Computed values

monazite-type CePO4 / r2SCANh / V/N 12.5 Å^3/atom; vs expt.: volume = 12.45 Å³/atom (diffraction)
La3CuO2S3 (Pnma, no. 62) / MS2 / ΔH_f -2.52 eV atom⁻¹
Si-I / DFT-HSE06 / C33 169 GPa / C44 81.5 GPa / C66 81.5 GPa; vs expt.: C33 = 166.1 GPa (single crystal, sample axes, axes 1 and 2 not cube axes, laser ultrasonics group velocity), C44 = 79.59 GPa (diamond cubic, single crystal)
K2Mn(SO4)2·2H2O (P-1) / PBE+U / ΔH_f -1.80 eV atom⁻¹; vs expt.: K2Mn(SO4)2(H2O)2 (phase not stated): formation enthalpy = -743.7 kcal/mol (298 K)
HgCr2S4 (Fd-3m) / BEEF-vdW (remark: without LO-TO splitting) / highest phonon wavenumber at q = 0 (without LO–TO splitting) 351 cm-1
rutile TiO2 (P42/mnm, no. 136) / DFT-HSE06 / theoretical electronic band gap 3.43 eV; vs expt.: band gap = 3.0 eV (rutile, direct)
seligmannite PbCuAsS3 / vdW-DF3-opt2 / V/N 22.4 Å^3/atom; vs expt.: volume = 22.49 Å³/atom (diffraction)
LiMgVO4 (Cmcm, no. 63) / r2SCANh / cell length a 5.610 Å / b 8.546 Å / c 6.199 Å; vs expt.: a = 5.628, b = 8.612, c = 6.238 Å (293 K, diffraction, on the paper's own axes)
B1 CeN / PET-OMat (a learned potential that was trained on PBE), at its own relaxed structure and not DFT's / V/N 16.1 Å^3/atom; vs expt.: volume = 15.73 Å³/atom (diffraction)
Tl3PS4 (Pnma, no. 62) / revPBE+D3 (remark: D3 may have made this false) / V/N 32.8 Å^3/atom; vs expt.: volume = 26.53 Å³/atom (diffraction)
C14 TaMn2 / vdW-DF-cx / cell length a 4.754 Å / c 7.827 Å; vs expt.: a = 4.87, c = 7.95 Å (C14)
Li2EuGeS4 (I-42m, no. 121) / DFT-PBEsol / net magnetic moment μ 0.87 μB per atom
A15 Nb3Sn (Pm-3n, no. 223) / DFT-r2SCAN / V/N 18.6 Å^3/atom; vs expt.: volume = 18.42 Å³/atom (diffraction)
Ba4Cu3Ge20 (Pm-3n, no. 223) / r2SCAN0 / V/N 22.4 Å^3/atom; vs expt.: volume = 22.53 Å³/atom (diffraction)
SrO2 (I4/mmm) / r2SCANh / cell length a 3.532 Å / c 6.649 Å; vs expt.: a = 5.03 Å (CaC2 type, larger face-centred tetragonal cell)
α-BaZn2As2 (Pnma, no. 62) / HSEsol / theoretical electronic band gap 0.68 eV; vs expt.: BaZn2As2 (tetragonal ThCr2Si2-type (beta), I4/mmm): band gap = 0.23 eV (ceramic, four-probe dc conductivity)